DFT results

Formula & Symmetry & System & Theory & Remark & Result & measured \\
\hline
YNbNi2Sn2 & R3m & (11-20) surface, no spin & r2SCAN & - & E_surf 1.8 J/m² & - \\
hexagonal CdSe & - & - & phonons at Γ and the response to a field (r²SCAN) & - & DC dielectric constant specified in the AMSET settings 9.8; effective PO phonon energy ħω_PO 25 meV & - \\
InYTe₂ & R-3m, #166 & - & r²SCAN+rVV10 & - & mean atomic volume 33 Å^3/atom & - \\
Ca3Al2N4 & C2/c & - & HSE06 & - & mean atomic volume 13 Å^3/atom & volume = 13.42 Å³/atom (293 K, diffraction) \\
cubic GeTe & Fm-3m & - & HSE06 & - & computed smallest direct gap 0.49 eV & - \\
Bi₂Ba₂RbO₇ & I4mm, #107 & - & r2SCAN & - & computed energy gap 0.0 eV & - \\
Cu2SnBr6 & R-3 & - & r²SCAN+rVV10 & - & κ_lat along the a axis at room temperature from the phonon Boltzmann equation in r2SCAN 1.10 W m⁻¹ K⁻¹; lattice contribution to the thermal conductivity along b at room temperature (Boltzmann transport, r2SCAN meta-GGA) 1.10 W m⁻¹ K⁻¹; lattice thermal conductivity along [001] at room temperature obtained by solving the BTE with r2SCAN force constants 0.46 W m⁻¹ K⁻¹; MFP below which phonons contribute 50% of κ_lat at room temperature (r²SCAN, BTE) 16.5 nm; average lattice thermal conductivity κ_L at room temperature without isotope scattering (Boltzmann transport equation, r2SCAN) 0.89 W m⁻¹ K⁻¹; four-phonon contribution to the total scattering rate of heat-carrying phonons at room temperature (BTE, r2SCAN) 18.6 % & - \\
AuK₂P & Cmcm, #63 & - & PBEsol, with HSE06's band energies & - & acoustic phonon contribution to electron resistivity (to the nearest 5%) 0.00 %; electron transport lifetime τ_tr 16 fs; electron mobility along the highest-mobility axis (full matrix elements) 150 cm²/Vs; thermopower magnitude at an electron density of 10¹⁸ cm⁻³ from the same model 370 μV K⁻¹; electron density-of-states effective mass (HSE06) 0.40 m₀; n-type weighted mobility μ_n(m_d*/m_0)^(3/2) 22 cm²/Vs & - \\
(110) CdCu₂PbTe₃S surface & Cm, #8 & - & r²SCAN+rVV10 & - & E_surf 0.4 J/m² & - \\
Heusler Rh2CuSn & Fm-3m & - & r2SCAN & - & elastic shear modulus 72 GPa; modulus of elasticity 194 GPa & - \\
ordoñezite (ZnSb₂O₆) & - & - & Boltzmann equation in the hybrid HSE06 & - & relative coherence contribution to the lattice thermal conductivity at room temperature (BTE, HSE06) 1.78 %; ratio of maximum to minimum directional lattice thermal conductivity at room temperature from the Boltzmann transport equation with HSE06 1.02; smallest eigenvalue of the HSE06 κ_l tensor at room temperature 19.68 W m⁻¹ K⁻¹; mean relative phonon linewidth at room temperature (BTE, HSE06) 1.03 %; average lattice thermal conductivity at room temperature from the Boltzmann transport equation (HSE06) 19.78 W m⁻¹ K⁻¹ & - \\
(101) Ga₂Ag₂Te₃S surface & C2, #5 & - & r2SCAN & - & E_surf 0.3 J/m² & - \\
SnAg₂Rb₂Te₄ & Fmm2, #42 & - & TASK & - & computed direct–fundamental bandgap difference (TASK) 0.00 eV & - \\
VPaO₅ & Pbcm, #57 & - & r²SCAN+U & - & mean atomic volume 13 Å^3/atom & - \\
(101) MoVHf surface & Imma, #74 & - & r2SCAN & - & E_surf 2.7 J/m² & - \\
CuRhLa₂ & P2₁/m, #11 & - & r2SCAN & - & net magnetic moment μ 0.0 μB per atom & - \\
perovskite ScHoO₃ & - & - & r²SCAN+rVV10 & 4f moments left out & net magnetic moment μ 0.0 μB per atom & - \\
Be₂ZnTe₃ & Cc, #9 & - & r²SCANh, of the electrons alone, at long wavelengths & - & birefringence Δn 0.016; real part of the refractive index 2.638 & - \\
TiSc₃LaS₈ & R-3m, #166 & - & a learned potential, at 300 K with vibrations, on a structure that the potential relaxed and DFT didn't & - & MLIP atomic volume at room temperature with phonon contributions 23.10 Å^3/atom & - \\
HgMgTe₂ & I-42d, #122 & temperature: 600, bands: hse06, carriers: electrons, doping: 19 & r²SCAN's bands fitted to HSE06's (with spin-orbit coupling) & - & band gap used in the calculation (HSE06 with spin-orbit coupling) 1.29 eV & - \\
Ni₄NaH₇ & I4/mmm, #139 & - & r2SCAN & - & formation energy from the elements -0.1 eV atom⁻¹ & - \\
Zr3TaC4 & R-3m & - & r2SCAN & - & charge-current spin polarization P_j (majority spin positive) 0.00 %; lowest Drude plasma frequency in any crystal direction 4.57 eV; plasma frequency maximized over polarization directions 4.81 eV; product of bulk resistivity and electron mean free path 15.6 10⁻¹⁶ Ω m²; resistivity–mean free path product along the most favorable axis 14.9 10⁻¹⁶ Ω m²; resistivity–mean free path product along the least favorable axis 17.0 10⁻¹⁶ Ω m² & - \\
Au₄Pd₇Mg & P4/mmm, #123 & - & r2SCAN & - & formation energy from the elements -0.2 eV atom⁻¹ & - \\
MgCdSe2 & Pna21 & temperature: 600, bands: hse06, carriers: electrons, doping: 19 & strained cells' levels (r²SCAN, without spin-orbit coupling) & - & conduction-band deformation potential 3.4 eV & - \\
Ti2Pt & Fd-3m & - & r2SCAN & - & net magnetic moment μ 0.0 μB per atom & - \\
InMg₂CuS₄ & I-42m, #121 & - & HSE06 & - & BTE-calculated κ_latt in the direction of easiest heat flow at room temperature (DFT-HSE06) 8.10 W m⁻¹ K⁻¹; HSE06 isotope effect P = κ_pure/κ_nat − 1 on the lattice thermal conductivity at room temperature 0.84 % & - \\
AgGe₄Te₅ & I4/mmm, #139 & - & r²SCAN+rVV10 & - & D_calc 6.73 g/cm3; formation energy with respect to competing phases 40 meV atom⁻¹; E_coh per atom 3.22 eV atom⁻¹; D(E_F) 0.31 per eV per atom & - \\
(11-21) Hf₆C surface & P-31m, #162 & - & r2SCAN & - & work function φ 3.9 eV & - \\
ErNa₃I₆ & C2, #5 & - & r²SCAN+rVV10 & - & elastic shear modulus 8 GPa; modulus of elasticity 21 GPa & - \\
Mg₂Si₂As₃P & C2, #5 & - & r²SCANh & - & computed energy gap 2.0 eV & - \\
Tl₂HgO & R3m, #160 & - & Boltzmann equation in the hybrid HSE06+D3 & relaxed again to a volume 8% smaller than its try's & HSE06 average phonon linewidth-to-frequency ratio at room temperature 22.5 % & - \\
Ta₂MgSr₃O₉ & P-3m1, #164 & - & r²SCAN+rVV10 & - & net magnetic moment μ 0.0 μB per atom & - \\